{"formula": "VPtSe2Te2", "sg": "P2/m", "xc": "PBE", "net magnetic moment [μB per atom]": 0.23}
{"formula": "tetragonal YSc2InN4 (yttrium scandium indium nitride)", "sg": "I4/mmm, tetragonal", "xc": "SevenNet-l3i5 (machine-learned potential)", "elastic constant C44 [GPa]": 105.4, "Poisson's ratio (Hill average)": 0.263, "longitudinal speed of sound in a polycrystal [km/s]": 7.377, "transverse speed of sound in a polycrystal [km/s]": 4.186, "elastic Debye temperature [K]": 591.8}
{"formula": "cubic cadmium phosphide", "sg": "Pn-3m, cubic", "measured": "a = 6.06 Å (diffraction); Cd3P2 (P42/nmc): density 5.6 g/cm³ (300 K, X-ray)", "xc": "PBEsol", "density [g/cm³]": 5.705, "mean distance to the nearest neighbour [Å]": 2.662, "lattice constant a [Å]": 6.148, "mean distance from the P site to its 6 nearest neighbours [Å]": 2.662}
{"formula": "orthorhombic ordered Na0.25Li0.75H", "sg": "Pmmm, orthorhombic", "case": "(100) in-plane biaxial strain of +0.75%", "xc": "PBE", "mean electron effective mass [electron masses]": 0.38}